Simulation summary

| compound | symmetry | experiment | functional | result |
|---|---|---|---|---|
| Ge4Se3S | P-1 | GeS0.25Se0.75 (alloy, Pnma): band gap 1.27 eV (nanostructure, diffuse reflectance) | HSE06 | theoretical least direct gap 1.47 eV; theoretical band gap with spin-orbit coupling 1.46 eV |
| SnP2Se3S3 | R3 | - | HSE06+D3 | theoretical least direct gap 1.75 eV; theoretical band gap with spin-orbit coupling 1.57 eV; density 4.11 g/cm³; energy above competing phases 10 meV/atom |
| CaSr4O5 | I4/m | - | HSE06 | theoretical least direct gap 4.98 eV; theoretical band gap with spin-orbit coupling 4.86 eV; density 4.75 g/cm³; energy above competing phases 18 meV/atom |
| PdSrTeO6 | P312 | - | HSE06 | theoretical least direct gap 3.47 eV; theoretical band gap with spin-orbit coupling 3.38 eV |
| Lu2CdO4 | Fd-3m | - | HSE06 | theoretical least direct gap 3.82 eV; theoretical band gap with spin-orbit coupling 3.79 eV |
| kesterite ZnAg2SiSe4 | - | - | HSE06 | theoretical least direct gap 1.98 eV; theoretical band gap with spin-orbit coupling 1.92 eV |
| SrLiAs | Pnma | - | HSE06 | theoretical least direct gap 1.73 eV; theoretical band gap with spin-orbit coupling 1.66 eV |
| Pt2RbS3 | R-3m | - | HSE06 | theoretical least direct gap 2.17 eV; theoretical band gap with spin-orbit coupling 2.07 eV |